First-principles data

[HSE06@PBE] LiPSe2 [Cc]: calculated band gap Eg = 1.5 eV
[PET-OMat-S (machine-learned potential)] C4CrMoW2 [Pmm2], Pmm2 configuration, 22% heteroatomic pairs: relative energy taking the Pmm2 atomic ordering with 44% unlike-species pairs as zero = 0.099 meV/atom
[DFT (PBE)] CsLiO6Ta2 [Fm-3m]: incompressibility = 186 GPa
[PET-OMat-S (machine-learned potential)] NaH2AlCO5 [Imma]: volume = 10 Å³ per atom; vs experimental value: volume = 9.84 Å³/atom (diffraction)
[DFT (PBEsol)] C2Cr3Fe3Ni2 [P-4m2], uniaxial strain ∥ [110]: +1.6% (remark: doubtful): average DOS within approximately ±0.2 eV of the Fermi level = 1.075 states/eV per atom, spin polarization around the Fermi energy = -20.75 %, maximum local spin moment = 1.691 μ_B, strain-induced change in total energy = 2.050 meV/atom, axial stress under uniaxial loading (tensile positive) = 4.122 GPa
[DFT (PBE)] NaLiTa2O6 [R3]: orientationally averaged effective hole mass (harmonic average) = 2.678 m_e
[DFT (PBE)] AgIn [P-6m2], uniaxial strain ∥ [11-20]: +0.75%: average DOS within approximately ±0.2 eV of the Fermi level = 0.314 states/eV per atom, mean Fermi velocity ⟨vF⟩ = 11.03 10⁵ m/s, strain-induced change in total energy = 0.145 meV/atom, axial stress under uniaxial loading (tensile positive) = 0.324 GPa
[DFT (PBE)] wurtzite BP [P63mc]: lowest optical-branch frequency at the BZ center (negative for an imaginary mode) = 215.4 cm-1
[DFT (PBEsol)] AlBiFe2O6 [R3], uniaxial strain ∥ [0001]: -3%: orientationally averaged effective hole mass (harmonic average) = 1.639 m_e, maximum local spin moment = 3.617 μ_B, strain-induced change in total energy = 5.034 meV/atom, axial stress under uniaxial loading (tensile positive) = -4.817 GPa
[DFT-LDA] CoFe [Pm-3m]: average DOS within approximately ±0.2 eV of the Fermi level = 0.835 states/eV per atom, spin polarization around the Fermi energy = -68.46 %, maximum local spin moment = 2.565 μ_B; vs experimental value: ordered moment = 3 μB (CuZn type, for Fe, ordered state)
[r2SCAN meta-GGA] orthorhombic Ba2In2O5: calculated band gap Eg = 1.4 eV; vs experimental value: optical gap = 2.94 eV (at an unstated temperature, by diffuse reflectance spectroscopy, on a polycrystal)
[revPBE] Bi2SrV [I4/mmm], (001)-plane biaxial strain: -1%: average DOS within approximately ±0.2 eV of the Fermi level = 0.476 states/eV per atom, spin polarization around the Fermi energy = 63.38 %, maximum local spin moment = 2.873 μ_B
[PET-OMAD-S+D3(BJ) (machine-learned potential)] OSn [Pmn21], under uniaxial strain of +2% in the [001] direction, other dimensions fixed (remark: doubtful: it relaxed to a cell whose proportions differ from the given one's by over 8%): strain-induced change in total energy = 0.803 meV/atom, axial stress under uniaxial loading (tensile positive) = 0.738 GPa
[MEAM (force field)] AlN [F-43m], -0.75% uniaxial strain along [111]: strain-induced change in total energy = 0.473 meV/atom, axial stress under uniaxial loading (tensile positive) = -1.937 GPa
[rev-vdW-DF2] GaGeSbSe4 [I-4m2]: average DOS within approximately ±0.2 eV of the Fermi level = 0.208 states/eV per atom
[PBE+U] CaFe2O8Sb3 [Ama2]: magnetic moment = 0.0 μB per atom
[PBE+U] Eu3Pd12Ag8P6 [Fm-3m]: volume = 18 Å³ per atom
[DFT (PBE)] beta-ZrSi [Cmcm], -1.5% biaxial strain in the (010) plane: average DOS within approximately ±0.2 eV of the Fermi level = 0.276 states/eV per atom, strain-induced change in total energy = 8.527 meV/atom, average of the two in-plane principal stresses (tension taken as positive) = -5.293 GPa
[PET-OMAD-S (machine-learned potential)] O4TiW [Cmmm] (remark: without LO-TO splitting): highest Γ-point phonon frequency = 694 cm-1
[rigid-ion Morse (force field)] ordered Mg0.4Zn0.6O [R3m], -2.25% biaxial strain in (11-20), no Poisson relaxation: strain-induced change in total energy = 12.23 meV/atom, average of the two in-plane principal stresses (tension taken as positive) = -7.719 GPa
[PET-MAD-S 1.6 (machine-learned potential)] MoN4NbTi2 [P2/m]: lowest optical-branch frequency at the BZ center (negative for an imaginary mode) = -287.8 cm-1
[r2SCAN meta-GGA] ordered Hg0.5Zn0.5S [P63mc], under uniaxial strain of +2.4% in the [11-20] direction, other dimensions fixed: strain-induced change in total energy = 3.565 meV/atom, axial stress under uniaxial loading (tensile positive) = 2.075 GPa
[DFT (PBEsol)] ScSbSe3, sheet: electron affinity χ = 5.0 eV
[MACE-MPA-0 (machine-learned potential)] GeRu [P63/mmc], relaxed from the NiAs structure type (remark: doubtful: it relaxed to a cell whose proportions differ from the given one's by over 8%): E_form = -0.2 eV/atom
[DFT (PBEsol)] MoO8TaV [Cm], -2.25% biaxial strain in (010), no Poisson relaxation: avg. NN distance rNN = 1.784 Å, minimum distance from Ta to its nearest neighbors = 1.858 Å, maximum distance from Ta to its first-shell neighbors = 2.058 Å
[r2SCAN meta-GGA] BiPSr3 [P-6m2]: volume = 43 Å³ per atom
[PBE+D3(BJ)] HfNCl [R-3m], +1.5% biaxial strain in the (0001) plane, other dimensions held: avg. NN distance rNN = 2.337 Å, minimum distance from Cl to its nearest neighbors = 2.747 Å, maximum distance from Cl to its first-shell neighbors = 3.042 Å
[PET-OMat-S (machine-learned potential)] Al2Ga2In3P7 [R3m]: C44 = 33.60 GPa
[AM05] hexagonal-diamond Ge, uniaxial strain ∥ [11-20]: +0.8% (remark: without LO-TO splitting): highest Γ-point phonon frequency = 285 cm-1; vs experimental value: unstrained Ge (4-layer polytype, P63/mmc): highest zone-centre phonon = 299 cm⁻¹ (powder, Raman)
[DFT (PBEsol)] CaHf2O6Sr [P4/mmm]: volume = 14 Å³ per atom
[GW (G0W0@PBE)] wurtzite BeO [P63mc], +3% uniaxial strain along [11-20], other dimensions held: calculated min. direct gap = 9.972 eV; vs experimental value: unstrained BeO (P63mc): band gap = 10.6 eV
[r2SCAN meta-GGA] B1 InSe: average DOS within approximately ±0.2 eV of the Fermi level = 0.477 states/eV per atom, mean Fermi velocity ⟨vF⟩ = 8.559 10⁵ m/s